Calculated properties

Crystal	Symmetry	Method	Volume [Å³/atom]	observed
orthorhombic ScRhIr<sub>2</sub>B<sub>2</sub>	Cmmm, no. 65	r2SCAN	13	-
rhombohedral CuCoO<sub>3</sub>	R-3, no. 148	r2SCAN+U	9	-
triclinic C<sub>13</sub>H<sub>9</sub>BrN<sub>2</sub>	P-1, no. 2	r2SCAN+rVV10	11	-
monoclinic C<sub>6</sub>H<sub>6</sub>NNaO<sub>3</sub>S	P2<sub>1</sub>/c, no. 14	r2SCAN+rVV10	10	volume 11.04 Å³/atom (298 K, diffraction)
monoclinic Hg<sub>2</sub>Te<sub>2</sub>O<sub>7</sub>	C2/c, no. 15	r2SCAN	14	volume 13.35 Å³/atom (diffraction)
SrCaS2	P63/mmc	r2SCAN+rVV10	25	-
cubic Y<sub>3</sub>Ru<sub>4</sub>Ge<sub>13</sub>	Pm-3n, no. 223	r2SCAN	18	-
tetragonal Ba<sub>2</sub>Au<sub>3</sub>Al<sub>4</sub>Si	P-4m2, no. 115	r2SCAN	22	-
ZrGeSe₃S	Cmc2₁, no. 36	r2SCAN+rVV10	24	-
RbKAl2Sn2	P4mm	r2SCAN	31	-
tetragonal Ca<sub>4</sub>AgIn<sub>3</sub>	P4/mmm, no. 123	r2SCAN	27	-
orthorhombic Cs<sub>5</sub>BiO<sub>4</sub>F<sub>2</sub>	Amm2, no. 38	r2SCAN+rVV10	27	-
cubic V<sub>6</sub>InSi	Pm-3, no. 200	r2SCAN	14	-
orthorhombic FePd<sub>5</sub>Cu<sub>2</sub>	Fmm2, no. 42	r2SCAN	14	-
SrLaCuGe3	Fmmm	r2SCAN	23	-
triclinic AgCrF<sub>6</sub>	P-1, no. 2	r2SCAN+U	13	-